PET-MAD-S 1.6 (machine-learned potential) run on Au6Ag2Ge [Cmmm] finished: formation energy = 0.1 eV per atom
mBJ run on BaO8Cl2 [Fddd] finished: calculated widest band gap in the vicinity of the Fermi level = 7.960 eV, calculated E_gap (HOMO-LUMO) = 7.960 eV
HSE06 run on Ta3AlC2 [P63/mmc] finished: electronic DOS in a window of about ±0.4 eV centered on the Fermi energy = 0.118 states/eV per atom
r2SCAN run on scheelite-type YVO4 [I41/a] finished: bulk modulus = 155 GPa; vs experimental value: bulk modulus 138 GPa (powder, high-pressure XRD)
r²SCAN+SOC run on rock-salt TiC finished: electronic DOS in a window of about ±0.4 eV centered on the Fermi energy = 0.135 states/eV per atom
HSE06 run on Zr5GaSn2 [I4/mcm], (101) surface, 12.2 Å film finished: electronic DOS in a window of about ±0.2 eV centered on the Fermi energy = 0.663 states/eV per atom
BLYP+U run on Ti2AlO5(001) slab [Cmcm], 19.3 Å thick finished: E_vac − EF = 3.2 eV
PBEsol run on TiIrGe [P-62c], point defect Zr(Ti), 1 out of 12 finished: electronic DOS in a window of about ±0.4 eV centered on the Fermi energy = 0.452 states/eV per atom
r2SCAN run on K4RuN6O12 [R-3] finished: calculated widest band gap in the vicinity of the Fermi level = 2.772 eV, calculated E_gap (HOMO-LUMO) = 2.772 eV
MACE-MPA-0 (machine-learned potential) run on CdInPSe [R3m] finished: volume per atom = 28 Å3/atom
r2SCAN run on Fe7Ni2(0001) slab [P-3m1], 7.3 Å thick finished: net magnetic moment μ = 2.5 μ_B/atom
r²SCAN+SOC run on alpha-Ta2C finished: electronic DOS in a window of about ±0.4 eV centered on the Fermi energy = 0.208 states/eV per atom
HSE06 run on SrSnS2(010) slab [Cm], 8.8 Å thick finished: mean NN distance = 2.675 angstrom, distance between the top and bottom atomic planes of the slab = 5.881 angstrom, minimum atomic pair distance r_min = 2.536 angstrom
r²SCAN+rVV10 run on RuAg2S2F4 [C2/m] finished: formation energy = -1.1 eV per atom
PET-OMat-S (machine-learned potential) run on Ta7W5 [Cmmm], neutral point defect Ta(W) (next to 8 Ta), supercell size: 24 atoms, chemical potential limit: W-rich finished: E_f = 0.4 eV
PBEsol run on Pd2Ag5(001) slab [C2/c], 7.3 Å thick finished: E_vac − EF = 4.5 eV